First-principles data

formula  space group  system  method  remark  result  observed
ZrSiC₂  P3m1, #156  +1.5% isotropic strain within the (0001) plane  PBEsol  -  hole effective mass m_h* harmonically averaged over directions 0.440 m₀; E_strain 4.749 meV per atom; average in-plane stress (σ_xx + σ_yy)/2 (tensile > 0) 3.986 GPa  -
AgGaS2  R-3m  on the lattice of AgInS2  HISS+SOC  -  calculated bandgap energy 1.1 eV  unstrained AgGaS2 (chalcopyrite, I-42d): band gap = 2.73 eV (300 K)
β-beryllium oxide  -  -3% uniaxial deformation along [100], cell otherwise fixed  r2SCAN-L  -  effective mass of electrons 0.61 m₀  -
Mn₃AuN  P4̄m2, #115  under biaxial strain of +3% in the (110) plane, other dimensions fixed  r2SCAN  -  N(E) within ~0.4 eV of E_F 0.402 states/eV per atom; highest spin moment of any atom 3.917 μ_B; E_strain 20.64 meV per atom; average in-plane stress (σ_xx + σ_yy)/2 (tensile > 0) 7.929 GPa  -
GeS  Pmma  -  r2SCAN+D3(BJ)  doubtful  median energy of optical transitions 4.525 eV  -
titanium carbide  P6₃/mmc, #194  at a pressure of 4 GPa  MEAM (force field)  -  volume 11 A^3/atom  TiC (Fm-3m) at ambient pressure: volume = 10.13 Å³/atom (diffraction)
spinel nickel germanate  -  at a pressure of 7.5 GPa  HSE06  -  highest spin moment of any atom 1.703 μ_B; median energy of optical transitions 11.73 eV  Ni2GeO4 (cubic, Fd-3m) at ambient pressure: ordered moment = 2.2 μB (for Ni, 4.2 K)
Fe3Co3Cu4  P3m1  -  r2SCAN  -  D_calc 8.721 g/cc; average nearest-neighbor distance ⟨d_NN⟩ 2.489 Å; lattice constant a 2.505 Å; unit-cell edge length c 20.96 Å; mean bond length between the Cu site and its 12 nearest neighbours 2.532 Å  -
In8N3As4P  P3m1  -  PBEsol  -  calculated bandgap energy 0.0 eV  -
PtTi  P2₁3, #198  in the unit cell of PtAl  HSE06  -  calculated bandgap energy 0.0 eV  -
LiHg₂TlS₄  I4̄2m, #121  -  SevenNet-0+D3(BJ) (machine-learned potential)  -  volume 24 A^3/atom  -
Hf₂PdNiSi₄  Pm, #6  -  PBEsol  -  reflectance at 589 nm 54.55 %; RI at 589 nm 3.724; imaginary part of the refractive index at 589 nm 3.233; RI at 193 nm 1.663; imaginary part of the refractive index at 193 nm 2.596  -
scandium phosphide  P6₃/mmc, #194  starting from the NiAs-type structure  AM05  -  calculated bandgap energy 0.0 eV  ScP (Fm-3m): band gap = 1.1 eV (p to d gap)
Y2CuZn4Ga3  P-4m2  +2% biaxial strain in the (100) plane, other dimensions held  r2SCAN  -  N(E) within ~0.2 eV of E_F 0.332 states/eV per atom; E_strain 9.262 meV per atom; average in-plane stress (σ_xx + σ_yy)/2 (tensile > 0) 3.969 GPa  -
CuFeCoSnGe  Pmma, #51  90° spiral magnetic order  HSE06  -  highest spin moment of any atom 2.664 μ_B  -
Pd₂CoNiSb₈  P1̄, #2  -  LDA  -  N(E) within ~0.4 eV of E_F 0.477 states/eV per atom  -
HfTi₂SiC₄  P3m1, #156  -  PET-OMAD-S (machine-learned potential)  -  lowest optical phonon frequency at Γ (imaginary shown as negative) 62.59 cm^-1  -
VNbO₅  P4/nmm, #129  -  r2SCAN+D3(BJ)  -  hole effective mass m_h* harmonically averaged over directions 2.267 m₀; median energy of optical transitions 5.894 eV  -
Dy₂MnS₅  Pbam, #55  -  PBE  -  E_f -1.8 eV/atom  -
In₂Al₃P₃S₃  Pmm2, #25  -  PET-OMat-S (machine-learned potential)  -  E_f -0.6 eV/atom  -
InAl₃P₃As  P3m1, #156  in the unit cell of GaAl₃P₃As  GFN1-xTB (tight binding)  -  C44 21.22 GPa; Poisson's ratio (Voigt–Reuss–Hill average) 0.353; aggregate compressional wave velocity V_P 5.826 km/s; transverse sound velocity v_t of the polycrystalline aggregate 2.779 km/s; elastic Debye temperature θ_D 333.7 K  -
LaCo₆As₂  P4/mmm, #123  -  BEEF-vdW  -  E_f -0.3 eV/atom  -
MgCoGa  P4/nmm  -  WC  -  N(E) within ~0.2 eV of E_F 0.395 states/eV per atom  -
Sr₂SH₂  P3̄m1, #164  -  HSE06+BSE  -  exciton binding energy (lowest direct state) 0.676 eV; first bright exciton energy E_X 3.347 eV; absorption edge at α = 10 μm⁻¹ 3.259 eV; reflectance at 589 nm 15.01 %; RI at 589 nm 2.265  -